- rhombohedral LaBa2SbO6 in R-3, No. 148, Mg-on-La substitution, 1 in 4: BLYP theoretical max. energy gap near E_F 3.575 eV, theoretical energy gap between occupied and unoccupied states 0.000 eV
- orthorhombic CuAgS in Pnma, No. 62: DFT-PBE theoretical max. energy gap near E_F 0.550 eV, theoretical energy gap between occupied and unoccupied states 0.550 eV; vs experiment: CuAgS (room-temperature orthorhombic (beta), Cmc21): band gap = 1.25 eV (powder, 300 K, diffuse reflectance)